Experimentally, LaFeO3 (orthorhombic perovskite, Pnma) has an ordered moment of 3.9 μB (for Fe).
Task: estimate the PBEsol result for LaFeO3 (Pm-3m).
Answer: density of states within about 0.2 eV of the Fermi level 0.479 states/eV per atom, spin polarisation near the Fermi level -64.29 % and largest spin moment on one atom 2.423 μB

Q: What does r2SCAN give for InAlGe (P63/mmc) (at 8 GPa) (remark: doubtful)?
A: The density of states within about 0.2 eV of the Fermi level is 0.446 states/eV per atom.

Q: What does PBE give for tetragonal ordered Hf$_{0.4}$Ti$_{0.6}$N (I4/mmm, No. 139) (uniaxial [001] strain of +2.4%)?
A: The density of states within about 0.2 eV of the Fermi level is 0.400 states/eV per atom, the energy relative to the unstrained cell is 8.284 meV/atom and the uniaxial stress, positive in tension is 9.813 GPa.

Q: What does PBEsol give for rhombohedral C1 Hf1 N1 W1 (R3m, No. 160)?
A: The density of states within about 0.2 eV of the Fermi level is 0.300 states/eV per atom and the mean Fermi velocity is 6.712 10⁵ m/s.

Task: estimate the rSCAN result for trigonal ordered NbS$_{1.5}$Te$_{0.5}$ (P3m1, No. 156).
Answer: density of states within about 0.2 eV of the Fermi level 0.912 states/eV per atom

Task: estimate the PBE result for monoclinic Fe1 O6 Ru1 Sb2 (C2/m, No. 12).
Answer: density of states within about 0.2 eV of the Fermi level 0.614 states/eV per atom, spin polarisation near the Fermi level -44.17 % and largest spin moment on one atom 3.274 μB

Q: What does LDA+SOC give for cubic Sn (tin) (Fm-3m, No. 225)?
A: The density of states within about 0.2 eV of the Fermi level is 0.521 states/eV per atom and the mean Fermi velocity is 14.90 10⁵ m/s.

Q: What does r²SCAN+D3(BJ) give for hexagonal Re1 S4 W1 (P-6m2, No. 187)?
A: The density of states within about 0.2 eV of the Fermi level is 0.565 states/eV per atom.

Q: What does PBEsol give for tetragonal Ba1 O4 Ru1 Sr1 (I4mm, No. 107) (biaxially strained by -3% in the (001) plane)?
A: The density of states within about 0.2 eV of the Fermi level is 0.418 states/eV per atom, the energy relative to the unstrained cell is 29.10 meV/atom and the mean in-plane stress, positive in tension is -11.94 GPa.

Q: What does LDA give for rocksalt indium arsenide (biaxially strained by -0.8% in the (111) plane)?
A: The density of states within about 0.2 eV of the Fermi level is 0.536 states/eV per atom, the mean Fermi velocity is 8.859 10⁵ m/s, the energy relative to the unstrained cell is 0.972 meV/atom and the mean in-plane stress, positive in tension is -0.912 GPa.

Q: What does WC give for Ga3InN4 (Pm-3m)?
A: The density of states within about 0.2 eV of the Fermi level is 0.071 states/eV per atom.

Q: What does LDA give for monoclinic Cl6 Ni1 Ru1 (C2, No. 5)?
A: The density of states within about 0.2 eV of the Fermi level is 0.542 states/eV per atom and the largest spin moment on one atom is 0.988 μB.

Task: estimate the r²SCAN+D3(BJ) result for tetragonal C3 Ge1 Pb4 (P-4m2, No. 115) (biaxially strained by +1% in the (001) plane).
Answer: density of states within about 0.2 eV of the Fermi level 0.189 states/eV per atom

Task: estimate the LDA result for hexagonal Cu6 Ir1 Pt1 (P-6m2, No. 187).
Answer: density of states within about 0.2 eV of the Fermi level 0.618 states/eV per atom

Task: estimate the PBE result for hexagonal Cu1 Fe1 P1 (P-62m, No. 189) (pressure: 4 GPa).
Answer: density of states within about 0.2 eV of the Fermi level 0.524 states/eV per atom, spin polarisation near the Fermi level 7.94 % and largest spin moment on one atom 1.855 μB

Q: What does r2SCAN give for tetragonal Co1 Cu1 Nb2 (P4/mmm, No. 123)?
A: The density of states within about 0.2 eV of the Fermi level is 0.494 states/eV per atom, the mean Fermi velocity is 4.308 10⁵ m/s, the spin polarisation near the Fermi level is 5.90 % and the largest spin moment on one atom is 1.763 μB.

Task: estimate the PBEsol result for hexagonal Ge1 Ni3 Pd3 Si2 (P-6, No. 174) (biaxially strained by +1.6% in the (0001) plane).
Answer: density of states within about 0.2 eV of the Fermi level 0.241 states/eV per atom, energy relative to the unstrained cell 3.327 meV/atom and mean in-plane stress, positive in tension 2.539 GPa

Q: What does LDA give for tetragonal Al1 Cd1 F1 S2 (P4/mmm, No. 123)?
A: The density of states within about 0.2 eV of the Fermi level is 0.195 states/eV per atom, the shear modulus (Hill average) is 50.37 GPa, the Young's modulus (Hill average) is 130.6 GPa, the elastic constant C11 is 186.1 GPa, the elastic constant C12 is 87.72 GPa and the elastic constant C13 is 40.34 GPa.

Task: estimate the r2SCAN result for NbW6 (Fmmm).
Answer: density of states within about 0.2 eV of the Fermi level 0.374 states/eV per atom

Task: estimate the rSCAN result for A15 niobium-germanium.
Answer: density of states within about 0.2 eV of the Fermi level 1.288 states/eV per atom

Task: estimate the rSCAN result for rhombohedral Co1 Pt1 Se2 (R-3m, No. 166).
Answer: density of states within about 0.2 eV of the Fermi level 0.702 states/eV per atom and mean Fermi velocity 3.151 10⁵ m/s

Task: estimate the rev-vdW-DF2 result for trigonal Bi2 Nb1 Te3 (P-3m1, No. 164) (using the Bi$_{2}$SbTe$_{3}$ cell parameters) (remark: doubtful).
Answer: density of states within about 0.2 eV of the Fermi level 1.658 states/eV per atom

Task: estimate the WC result for tetragonal Na1 Sn2 (I4/mmm, No. 139) (using the NaIn$_{2}$ cell parameters).
Answer: density of states within about 0.2 eV of the Fermi level 0.501 states/eV per atom and mean Fermi velocity 9.002 10⁵ m/s

Q: What does r²SCAN+rVV10 give for PtAs2 (P-3m1)?
A: The density of states within about 0.2 eV of the Fermi level is 0.404 states/eV per atom and the mean Fermi velocity is 10.74 10⁵ m/s.